DFT results

* thenardite (Na2SO4) [Fddd]: r²SCAN+rVV10 static dielectric constant 5.1 [lab value: static permittivity = 7.9 (298 K)]
* orthorhombic TiGaLiO4 [Imma]: r²SCAN static dielectric constant 51.1
* KSnF3 [Imm2]: r²SCAN static dielectric constant 14.8
* LuCuSe2 [P2/m]: r²SCAN static dielectric constant 15.5
* orthorhombic gallia (Ga2O3) [Cmc21]: r²SCAN+rVV10 static dielectric constant 7.1 [lab value: Ga2O3 (C2/m): static permittivity = 10.2 (approximate value)]
* monoclinic PdRuP4 [P21]: r²SCAN+rVV10 static dielectric constant 31.5
* FrMgF3 [Pm-3m]: r²SCAN static dielectric constant 9.0
* monoclinic SrTl3Cl5 [Cm]: r²SCAN+rVV10 static dielectric constant 15.3
* rhombohedral indium(III) fluoride (InF3) [R-3c]: r²SCAN static dielectric constant 6.1
* rhombohedral ScNaSe2 [R-3m]: r²SCAN+rVV10 static dielectric constant 14.8
* monoclinic lanthanum tantalum oxynitride (LaTaON2) [Cc]: r²SCAN static dielectric constant 96.9 [lab value: LaTaON2 (alloy, C2/m): static permittivity = 200]
* trirutile lithium hexafluorogermanate: r²SCAN static dielectric constant 6.1
* Ti2CO2 [P-3m1]: r²SCAN+rVV10 static dielectric constant 88.6
* hexagonal Li2NaF3 [P-62m]: r²SCAN+rVV10 static dielectric constant 8.1
* orthorhombic ScSeCl [Pmmn]: r²SCAN+D4 static dielectric constant 13.6
* rhombohedral Bi2SeS2 [R-3m]: r²SCAN+rVV10 static dielectric constant 58.0
* AgInGeSe4 [I-4]: r²SCAN static dielectric constant 10.0
* K2GeCl6 [P63mc]: r²SCAN static dielectric constant 8.1
* orthorhombic HfCs2O3 [Cmcm]: r²SCAN+rVV10 static dielectric constant 11.3
* monoclinic IrSiAs3 [P21]: r²SCAN static dielectric constant 21.2
* NaLiPb2Te3 [R3m]: r²SCAN static dielectric constant 52.2
* ScF3 [Pm-3m]: r²SCAN static dielectric constant 7.4
* NaCaBO3 [P-62m]: r²SCAN static dielectric constant 6.5
* rhombohedral AcNaO2 [R-3m]: r²SCAN static dielectric constant 22.0
* AgScS2 [Fd-3m]: r²SCAN+rVV10 static dielectric constant 26.1
* monoclinic NbO4Cl [P21]: r²SCAN+rVV10 static dielectric constant 33.9
* monoclinic bismuth telluride chloride (BiTeCl) [P21/m]: r²SCAN+rVV10 static dielectric constant 28.0
* NaScSi2O6 [C2/c]: r²SCAN static dielectric constant 8.1
* YTiNbO6 [P21/c]: r²SCAN static dielectric constant 48.6 [lab value: YTiNbO6 (Pbcn): static permittivity = 19 (ceramic, at 8.2 GHz)]
* tetragonal Al2TlNaSe4 [I422]: r²SCAN+rVV10 static dielectric constant 17.5
* rhombohedral Sr2NaIO6 [R-3]: r²SCAN+rVV10 static dielectric constant 11.6
* triclinic Ga2SrSiS6 [P1]: r²SCAN+rVV10 static dielectric constant 14.0